Formula, Symmetry, System, Theory, Remark, Mean atomic volume [Å3/atom], observed
CdSiN₂, I-42d, at a pressure of 2 GPa, SCAN+rVV10, -, 11.6, -
Ag2Zn2AlGaTe6, P1, -, r²SCAN+D4, -, 29.6, -
lonsdaleite Si, -, +1% (11-20) biaxial strain, CAM-B3LYP, -, 20.4, "unstrained Si (Fd-3m): volume = 20.02 Å³/atom (300 K, diffraction)"
HfTi₂GaB, P4/mmm, -, DFT-PBEsol, -, 16.0, -
ordered Mo₀.₇₅W₀.₂₅O₃, P1, -, hybrid DFT (HSE06), -, 13.8, -
CoRh₃Si₈, P422, -, hybrid DFT (HSE06), -, 13.3, -
ordered AlP₀.₂₅As₀.₂₅Sb₀.₅, Amm2, -, PET-OMAD-S (machine-learned potential), -, 25.1, -
Hg2Zn3S2Te3, Imm2, -, optB88-vdW, -, 28.6, -
AuN₂Te, P-1, -, BEEF-vdW, -, 30.0, -
SnZnO₂, P6₃mc, -, SCAN+rVV10, -, 15.0, -
NbNiRhAl₃, I4/mmm, -, hybrid DFT (HSE06), -, 13.8, -
PbO₂, C2/m, -, DFT (r2SCAN), -, 14.7, PbO2 (P42/mnm): volume = 13.88 Å³/atom (diffraction)
AlPS₃Se, P1, -, DFT (r2SCAN), -, 23.8, -
PNO, I2₁2₁2₁, -, DFT (r2SCAN), -, 12.4, -
RuCoNiAl3, P4mm, -, DFT (LDA), -, 11.9, -
Na₂CsNbO₄, I-42m, -3% (001) biaxial strain, BLYP+D3(BJ), -, 17.1, -
Mn₂FeZn, P4/mmm, -, HISS, doubtful: it relaxed to a cell whose proportions differ from the given one's by over 8%, 15.2, -
PbPo, F-43m, -, PBEsol+SOC, -, 49.6, PbPo (Fm-3m): volume = 35.77 Å³/atom (diffraction)
Al₂B, P-3m1, -, HSE06+D3(BJ), -, 13.5, -
ordered Ta₀.₅Nb₀.₅Pd, P4/mmm, -, DFT-PBEsol, -, 15.8, -
Ga₂Al₂PBi₃, Amm2, -, PET-OMat-S (machine-learned potential), -, 30.1, -
Hf₃BC₃, P4/mmm, -, DFT (r2SCAN), -, 11.9, -
Sc₂O₂Se, P-3m1, uniaxially strained by -2% along [0001], SevenNet-l3i5 (machine-learned potential), -, 14.7, -
Li₂ZnSiS₄, I-42m, -, r²SCAN+SOC, -, 19.1, -
MgRhPdZn, F-43m, -, MACE-MPA-0 (machine-learned potential), -, 14.8, -
Ca₂GeAl, Cmcm, -, DFT-PBEsol, -, 23.2, -
Sr2AlVO6, Fm-3m, -, OFR2, -, 10.9, -
Sr₂FeO₃, Immm, -, r²SCAN-L, -, 14.7, -
CdHg4S3Te2, Cm, -, SevenNet-l3i5 (machine-learned potential), -, 30.5, -
CuNCO, P21/m, -, HSE06+D3, -, 14.5, -
In2ScAsS3, Cm, -, SCAN+rVV10, -, 27.7, -
RbIn₂ClBr₂, I4/mmm, -, DFT (LDA), -, 32.3, -